Computed values

1. MnSiP5 in C2/m: HSE06 hybrid DFT calculated smallest direct gap 1.10 eV
2. Ga1 N2 Na1 Sn1 in P63mc, #186: HSE06 hybrid DFT calculated smallest direct gap 2.12 eV, ρ_calc 5.51 g cm⁻³, energy above the lowest-energy combination of other phases 152 meV per atom
3. SrO in P63/mmc: r2SCAN+rVV10 calculated smallest direct gap 3.92 eV [experiment: SrO (phase not stated): smallest direct gap = 5.79 eV (2 K, at X)]
4. monoclinic aluminum orthoniobate: HSE06 hybrid DFT calculated smallest direct gap 5.47 eV, ρ_calc 4.36 g cm⁻³, energy above the lowest-energy combination of other phases -32 meV per atom
5. Ba1 Mo1 O3 in P63/mmc, #194: r2SCAN meta-GGA calculated smallest direct gap 0.27 eV
6. Cd3 Cu2 I18 Mg5 in P321, #150: HSE06 hybrid DFT calculated smallest direct gap 2.45 eV
7. spinel cadmium indium selenide: HSE06 hybrid DFT calculated smallest direct gap 1.28 eV [experiment: CdIn2Se4 (pseudocubic, P-42m): smallest direct gap = 1.72 eV (300 K, optical)]
8. B1 F7 O1 S1 in R3m, #160: HSE06+D3 calculated smallest direct gap 7.37 eV, ρ_calc 2.41 g cm⁻³, energy above the lowest-energy combination of other phases 100 meV per atom
9. Cu2CdTiSe4 in Pmn21: HSEsol calculated smallest direct gap 1.69 eV, bandgap calculated with spin–orbit coupling (SOC) 1.66 eV, ρ_calc 5.49 g cm⁻³, energy above the lowest-energy combination of other phases 89 meV per atom
10. LaTaO4 in P2/c: HSE06 hybrid DFT calculated smallest direct gap 5.69 eV
11. As3 Cd2 Sb1 in C2, #5: HSE06 hybrid DFT calculated smallest direct gap 1.38 eV
12. Cd2TeSe in I-42d: HSE06 hybrid DFT calculated smallest direct gap 1.46 eV
13. Al1 Ba1 Ca1 O6 Ta1 in F-43m, #216: HSE06 hybrid DFT calculated smallest direct gap 5.18 eV
14. Ag2InGaTe4 in I-4: HSE06 hybrid DFT calculated smallest direct gap 1.08 eV [experiment: AgGa0.5In0.5Te2 (alloy, I-42d): band gap = 1.14 eV (film, optical absorption)]
15. chlorine trifluoride in Pnma, #62: HSE06 hybrid DFT calculated smallest direct gap 4.90 eV
16. Ge1 O6 Te1 Zn1 in P321, #150: r2SCAN meta-GGA calculated smallest direct gap 1.65 eV
17. Ag1 B2 Ba2 Li1 S6 in P21/c, #14: HSE06 hybrid DFT calculated smallest direct gap 3.46 eV, ρ_calc 3.49 g cm⁻³, energy above the lowest-energy combination of other phases 27 meV per atom
18. Mg2 Se4 Sn1 in Cmmm, #65: HSE06 hybrid DFT calculated smallest direct gap 1.27 eV
19. LiZr2RhIrCuSn2 in R3m: HSE06 hybrid DFT calculated smallest direct gap 1.05 eV
20. Er1 I1 Te1 in Pmmn, #59: HSE06 hybrid DFT (remark: 4f levels left out) calculated smallest direct gap 1.97 eV, bandgap calculated with spin–orbit coupling (SOC) 1.68 eV
21. ZnBe4Te4Se in R3m: HSE06 hybrid DFT calculated smallest direct gap 2.78 eV, bandgap calculated with spin–orbit coupling (SOC) 2.48 eV, ρ_calc 5.09 g cm⁻³, energy above the lowest-energy combination of other phases 30 meV per atom
22. B6 Li1 Si11 in Pmna, #53: r2SCAN meta-GGA calculated smallest direct gap 0.19 eV
23. Ag1 Au2 Nb1 Te4 in P-42m, #111: HSE06 hybrid DFT calculated smallest direct gap 1.76 eV
24. As1 Ba2 F1 in R-3m, #166: HSE06 hybrid DFT calculated smallest direct gap 1.77 eV, bandgap calculated with spin–orbit coupling (SOC) 1.60 eV